| crystal | symmetry | case | method | remark | result | measured |
|---|---|---|---|---|---|---|
| Fe$_3$Co$_4$Si | Cmmm | - | DFT (PBEsol) | - | density of electronic states g(E) within roughly 0.4 eV on either side of the Fermi level 0.881 states/eV per atom; spin polarisation in the vicinity of the Fermi level -54.57 %; largest on-site spin moment 2.679 μ_B; energy relative to the ordered P4/mmm structure 19.44 meV atom⁻¹ | - |
| Ta3Ge | I-4 | on the lattice of Ta3Si | DFT (PBEsol) | - | density of electronic states g(E) within roughly 0.4 eV on either side of the Fermi level 0.646 states/eV per atom; polycrystalline shear modulus in the Voigt-Reuss-Hill approximation 85.15 GPa; polycrystalline Young's modulus (Hill) 228.0 GPa; elastic tensor component C$_{11}$ 325.3 GPa; elastic tensor component C$_{12}$ 214.3 GPa; elastic tensor component C$_{13}$ 162.7 GPa | - |
| MgZn$_6$Te$_7$ | R3m | - | r2SCAN meta-GGA | - | formation enthalpy -0.63 eV per atom | - |
| Ir5Co | Amm2 | spins up-up-down-down | OFR2 | doubtful | total energy relative to the calculation initialised with parallel magnetic moments 7.941 meV per Co atom | - |
| Co$_2$PtGeSi$_2$ | P4/mmm | - | DFT (PBEsol) | - | mass per unit volume 9.958 g/cc; mean nearest-neighbour distance 2.426 Å; cell length a 2.903 Å; c 8.743 Å; average distance from the Pt site to its 8 nearest neighbors 2.633 Å | - |
| B$_4$P$_3$As | R3m | - | GFN1-xTB (tight binding) | - | polycrystalline shear modulus in the Voigt-Reuss-Hill approximation 133.7 GPa; polycrystalline Young's modulus (Hill) 314.1 GPa; elastic tensor component C$_{11}$ 354.7 GPa; elastic tensor component C$_{12}$ 72.64 GPa; elastic tensor component C$_{13}$ 56.25 GPa; elastic tensor component C$_{33}$ 369.9 GPa | - |
| In$_3$Ga$_5$Se$_5$S$_3$ | P3m1 | external pressure of 0.5 GPa | r2SCAN+D3(BJ) | - | harmonic mean of the directional hole effective masses 0.355 mₑ | - |
| C6H4N2O | P21/c | at 1 GPa | mTASK | - | theoretical direct gap E$_g$,dir 3.278 eV | - |
| Nb$_2$Sn$_3$Ge | Fdd2 | - | DFT (PBEsol) | - | density of electronic states g(E) within roughly 0.4 eV on either side of the Fermi level 0.516 states/eV per atom | - |
| fct CoPt | - | (001) in-plane biaxial strain of -2.25%, no out-of-plane cell relaxation | PBEsol+SOC | - | magnetic moment per atom 1.03 Bohr magnetons per atom | unstrained CoPt (P4/mmm): net moment = 1.2 μB/atom |
| Si$_2$C$_3$ | C2/m | [100] axis strained by +2%, remaining dimensions unchanged | DFT (PBEsol) | - | theoretical bandgap energy 0.67 eV | - |
| Ta$_3$Nb$_2$CrC$_6$ | P3m1 | -4.5% [1-100] uniaxial strain | DFT-LDA | - | density of electronic states g(E) within roughly 0.4 eV on either side of the Fermi level 0.415 states/eV per atom; spin polarisation in the vicinity of the Fermi level 15.39 %; largest on-site spin moment 1.362 μ_B | - |
| MoAlO$_2$ | R-3m | - | PET-MAD-S 1.6 (machine-learned potential) | - | bulk modulus B 241 GPa | - |
| C$_4$H$_9$NO$_4$S | Pc | - | DFT-LDA | doubtful: it includes the strain energy of another functional's geometry | formation enthalpy -0.77 eV per atom | - |
| MgAuAs | P63/mmc | on the lattice of MgAuP | revTPSS | - | density of electronic states g(E) within roughly 0.2 eV on either side of the Fermi level 0.207 states/eV per atom | - |
| AlGa$_3$Ge$_4$O$_{14}$ | P1 | - | BLYP | - | theoretical bandgap energy 2.93 eV | - |